Calculated properties

MoReS₂Se₂, 2D sheet, uniaxial strain εyy = +3%, y in-plane and ⊥ shortest lattice vector by DFT-PBEsol → density of states N(E) averaged over approximately EF ± 0.2 eV 0.468 states/eV per atom, E_strained − E_unstrained 6.607 meV per atom, σ2D (uniaxial, tensile positive) 2.427 N/m
TiNbO4 (space group I-4m2) by DFT-PBEsol → density of states N(E) averaged over approximately EF ± 0.2 eV 0.585 states/eV per atom, spin polarization P close to the Fermi level 55.05 %, maximum local spin moment 0.390 μB
CsCl-type CoSi (space group Pm-3m) by DFT (LDA) → density of states N(E) averaged over approximately EF ± 0.2 eV 0.995 states/eV per atom, mean magnitude of the group velocity on the Fermi surface 2.722 10⁵ m/s, maximum local spin moment 0.046 μB, spin polarization P close to the Fermi level -51.56 %
NbSnSe4, sheet, on the lattice of NbSnS4 by RPBE → density of states N(E) averaged over approximately EF ± 0.2 eV 0.446 states/eV per atom
NiCu4 (space group C2/m), +1% biaxial strain in the (100) plane, other dimensions held by DFT-r2SCAN → density of states N(E) averaged over approximately EF ± 0.2 eV 0.419 states/eV per atom
KSbCuO3 (space group Imm2) by DFT-PBEsol → density of states N(E) averaged over approximately EF ± 0.2 eV 0.197 states/eV per atom
Sn₃As₂ (space group Pn-3m), pressurized to 1 GPa by WC (remark: doubtful: the k-mesh, or the interpolation on it, may be too coarse) → density of states N(E) averaged over approximately EF ± 0.2 eV 0.277 states/eV per atom
Al, initially FCC by DFT (LDA) → density of states N(E) averaged over approximately EF ± 0.2 eV 0.391 states/eV per atom, mean magnitude of the group velocity on the Fermi surface 14.51 10⁵ m/s, isotropic shear modulus μ (Hill approximation) 31.38 GPa, Hill Young's modulus EH 83.70 GPa, stiffness matrix element C11 124.1 GPa, stiffness matrix element C12 63.79 GPa [experiment: shear modulus = 26 GPa (fcc), Young's modulus = 71 GPa (350 K), C11 = 112 GPa (single crystal, 293 K), C12 = 60.4 GPa (at room temperature, on a single crystal)]